Computed values

## LaRu4Sb12 in Im-3
B3LYP results
length of lattice vector a: 9.446 Å
lab value: a = 9.27 Å (X-ray diffraction)

## A15 Nb₃Sn
LAK results
net spin moment: 0.15 μB per atom

## Rb₂CO₃ in P2₁/c
revPBE+D3 results
mean atomic volume: 18.7 Å³ per atom
lab value: volume = 17.98 Å³/atom (diffraction)

## stannite-type Cu₂CdSnSe₄
PBE0 results
formation enthalpy: -0.51 eV atom⁻¹